Simulation summary

formula, symmetry, case, functional, cell volume per atom [Å³ per atom], experimental value
AlN, P6₃/mmc, -, PBE+D2, 14.5, AlN (P63mc): volume 10.43 Å³/atom (diffraction)
4H-SiC, P6₃mc, "(112̄0) biaxial strain, ε = +0.8%", GFN1-xTB (tight binding), 11.4, "unstrained SiC (24-layer polytype, R3m): volume 10.37 Å³/atom (diffraction)"
ordered AlP₀.₅As₀.₅, P3m1, -1.6% [0001] uniaxial strain, DFT-PBEsol, 21.5, -
AlTa₃, Pm3̄n, -, rVV10, 17.8, -
LuSiGeNbO₈, I4̄m2, -, PET-OMAD-S (machine-learned potential), 11.3, -
ordered Hf₀.₇₅Ti₀.₂₅O₂, Amm2, -, MACE-MPA-0 (machine-learned potential), 11.0, -
hexagonal PdTe, -, -, DFT-r2SCAN, 21.7, volume 21.17 Å³/atom (diffraction)
ordered Si₀.₅Ge₀.₅, P3̄m1, -, GFN1-xTB (tight binding), 23.1, -
CuCoTi₆, P6̄m2, -, MACE-MPA-0 (machine-learned potential), 15.2, -
In2GaYN4, Pm, at 3 GPa, DFT-r2SCAN, 14.7, -
Zr₂HfBa₃O₉, Cmmm, -, SevenNet-l3i5 (machine-learned potential), 15.2, -
Ga2TeSe, P-3m1, +1% biaxial strain in the (0001) plane, PBE+D3(BJ), 27.6, -